{"compound": "Zn₂Ga₂N₂SO", "space_group": "Pm", "method": "GGA-PBEsol", "volume per atom [Å^3/atom]": 13.3}
{"compound": "C₂₂H₁₀Cl₄N₂", "space_group": "P1̄", "experiment": "volume = 12.57 Å³/atom (174 K, diffraction)", "method": "HSE06+D3", "volume per atom [Å^3/atom]": 12.7}
{"compound": "FeHgO", "space_group": "C2/m", "system": "AFM, alternating (010) planes", "method": "r²SCAN", "remark": "doubtful: the cells may differ in a second way, such as a distortion that only some of them made, so their differences needn't come from the stated change", "electronic density of states near the Fermi level (within about 0.2 eV) [states/eV per atom]": 0.236}
{"compound": "MgMn2B2", "space_group": "I4/mmm", "method": "GGA-PBEsol", "lowest optical phonon frequency at Γ (imaginary shown as negative) [1/cm]": 248.2}
{"compound": "C₁₀H₂F₂O₂S₂", "space_group": "C2/c", "method": "r2SCAN+D3(BJ)", "directionally averaged hole effective mass (harmonic mean) [m0]": 4.585}
{"compound": "Rb2MoOCl5", "space_group": "I4mm", "system": "-1% biaxial strain in the (110) plane", "method": "HSE", "calculated band gap [eV]": 2.67}
{"compound": "SrS3", "space_group": "Aea2", "system": "+2.4% biaxial strain in the (001) plane, other dimensions held", "method": "HSE", "remark": "doubtful: two programs disagree under PBEsol", "CBM effective mass [m0]": 0.80}
{"compound": "aluminium niobate (AlNbO₄)", "space_group": "P2₁2₁2", "system": "(100) plane strained biaxially by +0.5%", "method": "DSH", "calculated band gap [eV]": 4.53}